Computed values

According to DFT (r2SCAN), FeY6 (Pnma, no. 62) has an avg. Bader charge (Y) of 0.56 e and an avg. Bader charge (Fe) of -3.10 e.
At the r2SCAN+rVV10 level, K2CrU2Se6 (C2/m) shows an avg. Bader vol. (K) of 22.3 Å³, an avg. Bader vol. (Cr) of 11.7 Å³, an avg. Bader vol. (U) of 21.4 Å³ and an avg. Bader vol. (Se) of 36.8 Å³.
At the DFT (r2SCAN) level, Cd2F9HgTl3 (P-3m1, no. 164) shows a cadmium 4d occupation number per atom of 9.9, a mean energy of the filled cadmium 4d states measured from the valence band edge of -5.49 eV, a fluorine 2p occupation number per atom of 5.7 and a mean energy of the filled fluorine 2p states measured from the valence band edge of -2.51 eV.
According to DFT (r2SCAN), YTiB4 (P6/mmm) has a DOS at the Fermi level of 0.24 per eV per atom.
At the DFT (r2SCAN) level, Cr6HfP4 (P-6m2, no. 187) shows a d_NN(Cr–P) of 2.31 Å and a d_NN(Hf–P) of 2.76 Å.
At the r2SCAN+U level, Ba2Co4Gd2O11 (P2/m, no. 10) shows an avg. Bader vol. (Ba) of 21.1 Å³, an avg. Bader vol. (Gd) of 13.9 Å³, an avg. Bader vol. (Co) of 8.1 Å³ and an avg. Bader vol. (O) of 11.8 Å³.
According to r2SCAN+rVV10, GaIn3Sb4 (P-43m, no. 215) has an average electron effective mass of 0.02 m_0.
According to r2SCAN+U+rVV10, CoO2 (cobalt dioxide) (Cm, no. 8) has a volume per atom of 9.9 Å3/atom. In the lab, CoO2 (Cm) shows a volume of 10.12 Å³/atom (diffraction).
At the hybrid DFT (HSE06) level, TlNO3-III (Pnma) shows a calculated min. direct gap of 4.59 eV, a calculated band gap including spin-orbit coupling of 4.42 eV and a calculated min. direct gap (incl. SOC) of 4.42 eV.
According to DFT (r2SCAN), BiFeO3 (bismuth ferrite) (R3m, no. 160) has an AFM–PM transition temperature T_N of 666 K, a magnetic transition temperature (MFA) of 931 K, a θ_CW of -947 K, a magnon bandwidth W of 111 meV and a highest magnon speed of 40 km/s. As measured, BiFeO3 (R3c) has a Néel temperature of 643 K (bulk form). As measured, BiFeO3 (R3c) has a highest magnon energy of 72.5 meV (at 5 K, by inelastic neutron scattering, on co-aligned single crystals).
At the r2SCAN+rVV10 shifted to the HSE06 gap level, C14H12N2O5S (P21, no. 4) shows a n(589 nm) at 35° from the a axis of 1.79, an index of refraction along b at a wavelength of 589 nm of 1.84 and a n (λ = 589 nm, E at 23° to c) of 1.98.
At the DFT (r2SCAN) level, CeIn2 (Imma, no. 74) shows an electric field gradient V_zz at In of 7.55 ×10²¹ V/m², an EFG asymmetry (In) of 0.27, an In quadrupolar coupling magnitude of 141 MHz and a highest zero-field quadrupole resonance frequency of the In nuclei of 23.4 MHz.